Computed values

Task: estimate the rigid-ion Morse (force field) result for CaSnO<sub>3</sub> (calcium metastannate) (R-3, No. 148) (+1% uniaxial deformation along [0001], cell otherwise fixed).
Answer: strain energy E<sub>s</sub> 0.762 meV atom⁻¹ and tension-positive uniaxial stress 1.802 GPa

Q: What does PW91+U give for a sheet of NiBr2 (on the lattice of NiCl2)?
A: The lowest optical-branch frequency at the BZ center (negative for an imaginary mode) is 99.09 cm⁻¹.

Task: estimate the SevenNet-l3i5 (machine-learned potential) result for triclinic Al2GaInOS5 (P1) (ε_biax = +3% in the (001) plane, all other strains zero).
Answer: strain energy E<sub>s</sub> 14.38 meV atom⁻¹ and ⟨σ<sub>∥</sub>⟩ (tension positive) 3.636 GPa

Q: What does MACE-MPA-0 (machine-learned potential) give for KLiO (F-43m, No. 216)?
A: The ΔE<sub>f</sub> is -1.13 eV atom⁻¹.

Q: What does GFN1-xTB (tight binding) give for ordered Ge<sub>0.625</sub>Si<sub>0.375</sub> (P3m1, No. 156) (2 GPa)?
A: The average volume per atom is 22.8 A^3/atom.

Q: What does HSE06@PBE give for trigonal Se (P3221) (+1.6% biaxial strain in the (0001) plane, other dimensions held)?
A: The calculated smallest direct gap is 1.201 eV.
Experimentally, unstrained Se (P3221) has a smallest direct gap of 1.95 eV (at an unstated temperature).

Task: estimate the SCAN result for TaCu (P-6m2).
Answer: ΔE<sub>f</sub> 0.26 eV atom⁻¹

Task: estimate the BLYP result for a sheet of As2SeTe2.
Answer: electron affinity (EA) 3.74 eV